Calculated properties

## Mg5P8 [C2/m], Na substituting for Mg (site 3 of 3), 1 in 20
LAK results
theoretical largest eigenvalue gap in the neighborhood of the Fermi level: 1.148 eV
theoretical highest occupied to lowest unoccupied eigenvalue gap: 0.000 eV

## CsAg3F6 [P1], Cd substituting for Ag (site 1 of 3), 1 in 9
SOGGA results
theoretical largest eigenvalue gap in the neighborhood of the Fermi level: 1.367 eV
theoretical highest occupied to lowest unoccupied eigenvalue gap: 0.000 eV

## molybdite (MoO3), Au on the Mo site, 12.5% Au
HSEsol results
theoretical largest eigenvalue gap in the neighborhood of the Fermi level: 1.776 eV
theoretical highest occupied to lowest unoccupied eigenvalue gap: 1.776 eV
net spin magnetization integrated over the cell: 1 Bohr magnetons
largest local magnetic moment (spin contribution): 0.881 Bohr magnetons
experimental value: undoped MoO3 (Pnma): band gap 2.8 eV (powder, diffuse reflectance)

## 3C-SiC, Li on the Si site, 1 in 27
DFT-r2SCAN results
remark: doubtful: two programs disagree under PBEsol
theoretical largest eigenvalue gap in the neighborhood of the Fermi level: 0.409 eV
experimental value: undoped SiC (F-43m): band gap 2.3 eV

## Pb3O4 [P42/mbc]
DD-RSH-CAM results
theoretical largest eigenvalue gap in the neighborhood of the Fermi level: 2.794 eV
theoretical highest occupied to lowest unoccupied eigenvalue gap: 2.794 eV
experimental value: band gap 2.14 eV (red lead)

## GaBNP, Ge on the Ga site in a sheet, 1 in 8
r2SCAN+D3(BJ) results
theoretical largest eigenvalue gap in the neighborhood of the Fermi level: 1.451 eV
theoretical highest occupied to lowest unoccupied eigenvalue gap: 0.000 eV

## Rb2CuTaS4 [Fddd]
DFT-HSE06 results
theoretical largest eigenvalue gap in the neighborhood of the Fermi level: 3.409 eV
theoretical highest occupied to lowest unoccupied eigenvalue gap: 3.409 eV

## Sn2Ge3Si7 [Pm], P on the Ge site (site 2 of 3), 1 in 6
DFT-HSE06 results
theoretical largest eigenvalue gap in the neighborhood of the Fermi level: 0.581 eV
theoretical highest occupied to lowest unoccupied eigenvalue gap: 0.000 eV